compound; symmetry; system; theory; remark; result; measured
Li5NBr2; Immm; +3% (001) biaxial strain, out-of-plane dimension fixed; LAK; -; theoretical smallest direct gap 2.824 eV; -
Zn3InAlSe6; R3; -; GW (G0W0@HSE06); -; theoretical smallest direct gap 2.836 eV; -
Hf3Si3N8; C2; +1% (001) biaxial strain, out-of-plane dimension fixed; HSE06@PBE; -; theoretical smallest direct gap 3.134 eV; -
MoCo2NiSi5; Cm; under uniaxial strain of +1% in the [001] direction; HSE06; doubtful; theoretical smallest direct gap 0.844 eV; -
Mg5BeNiSe8; Immm; -; HSE06; -; theoretical smallest direct gap 0.910 eV; -
SnTeS4; P-1; +1% biaxial strain in the (100) plane, other dimensions held; evGW@r²SCAN; -; theoretical smallest direct gap 1.814 eV; -
HgCd3Se2Te2; R3m; -; HSE06; -; theoretical smallest direct gap 0.631 eV; -
MgHg2Be2Te5; Imm2; -; HSE06; -; theoretical smallest direct gap 1.373 eV; -
C4Cl3CoO4Si; R3; -; rev-vdW-DF2; -; theoretical smallest direct gap 3.596 eV; -
C11H17NS3; P1; -; rVV10; -; theoretical smallest direct gap 2.921 eV; -
Ba2Sr2Se3Te; I4/mmm; -; r2SCAN; -; theoretical smallest direct gap 2.264 eV; -
Na4BaAs2; R-3m; (10-10) in-plane biaxial strain of +1%; HSE06; -; "theoretical smallest direct gap 1.151 eV; hole mass (harmonic mean over directions) 0.636 m_e; energy relative to the unstrained cell 1.070 meV/atom; mean in-plane stress, positive in tension 0.560 GPa"; -
γ-nitrogen (N); -; -; B1WC; -; theoretical smallest direct gap 8.884 eV; N2 (Pa-3): optical gap = 8.5 eV (film, 6 K, VUV absorption)
Si5Ge6C; P3m1; under uniaxial strain of +0.75% in the [0001] direction; SOGGA11-X; doubtful; theoretical smallest direct gap 1.019 eV; -
InCdGaF6; P312; -; PBEsol; -; theoretical smallest direct gap 2.574 eV; -
C4H16Cl6N2Pt; Immm; under uniaxial strain of -2.4% in the [100] direction; mBEEF; -; theoretical smallest direct gap 2.449 eV; -